First-principles data

With DFT-PBEsol, we obtain for a freestanding sheet of germanium(II) selenide (GeSe) (remark: without LO-TO splitting) a highest zone-center phonon of 236 cm⁻¹.
With DFT-PBEsol, we obtain for tetragonal NaLaZr2O6 (P4/mmm) (remark: without LO-TO splitting) a highest zone-center phonon of 763 cm⁻¹.
With PET-MAD-S 1.6 (machine-learned potential), we obtain for zinc-blende aluminium antimonide (-1.6% uniaxial strain along [110]) (remark: without LO-TO splitting) a highest zone-center phonon of 308 cm⁻¹. In the lab, unstrained AlSb (F-43m) shows a highest zone-centre phonon of 319 cm⁻¹ (infrared reststrahlen reflectivity).
With SevenNet-0 (machine-learned potential), we obtain for tetragonal LaLuAl2O6 (I-42m) (remark: without LO-TO splitting) a highest zone-center phonon of 739 cm⁻¹.
Calculations on B3 aluminium arsenide (+4.5% shear strain between [001] and [110]) with DFT-PBE (remark: without LO-TO splitting) yield a highest zone-center phonon of 351 cm⁻¹. As measured, unstrained AlAs (zinc blende, F-43m) has a highest zone-centre phonon of 363 cm⁻¹ (Raman).
Calculations on monoclinic SnZnGe2N4 (Cm) with PET-MAD-S 1.6 (machine-learned potential) (remark: without LO-TO splitting) yield a highest zone-center phonon of 839 cm⁻¹.
With PBE+D4, we obtain for rhombohedral GaAlPSb (R3m) (remark: without LO-TO splitting) a highest zone-center phonon of 382 cm⁻¹.
With DFT-PBEsol, we obtain for VRuSi (F-43m) (remark: without LO-TO splitting) a highest zone-center phonon of 292 cm⁻¹.
With PET-OMat-S (machine-learned potential), we obtain for ThRu2Pb2 (I4/mmm) (remark: without LO-TO splitting) a highest zone-center phonon of 218 cm⁻¹.
With DFT-PBEsol, we obtain for monoclinic Ga2Al2PSb3 (Pm) (+1.5% biaxial strain in the (001) plane) (remark: without LO-TO splitting) a highest zone-center phonon of 382 cm⁻¹.
Calculations on rhombohedral Fe2SbBr (R-3m) with PET-OMat-S (machine-learned potential) (remark: without LO-TO splitting) yield a highest zone-center phonon of 246 cm⁻¹.
Calculations on tetragonal LiSbZr2O6 (P4/mmm) with MACE-MPA-0 (machine-learned potential) (remark: without LO-TO splitting) yield a highest zone-center phonon of 774 cm⁻¹.
Calculations on rhombohedral AgLi3Se2 (R-3m) with PET-MAD-S 1.6 (machine-learned potential) (remark: without LO-TO splitting) yield a highest zone-center phonon of 428 cm⁻¹.
Calculations on cubic diamond (carbon) (+1% biaxial strain in the (111) plane, other dimensions held) with AIREBO (force field) (remark: without LO-TO splitting) yield a highest zone-center phonon of 1612 cm⁻¹. Experiment gives unstrained C (diamond, Fd-3m) a highest zone-centre phonon of 1332 cm⁻¹ (single crystal, Raman).
Calculations on rhombohedral In2Ga2AsBi3 (R3m) with PBE+D3(BJ) (remark: without LO-TO splitting) yield a highest zone-center phonon of 223 cm⁻¹.
With PET-MAD-S 1.6 (machine-learned potential), we obtain for orthorhombic CsLaSeTe (Pmm2) (remark: without LO-TO splitting) a highest zone-center phonon of 168 cm⁻¹.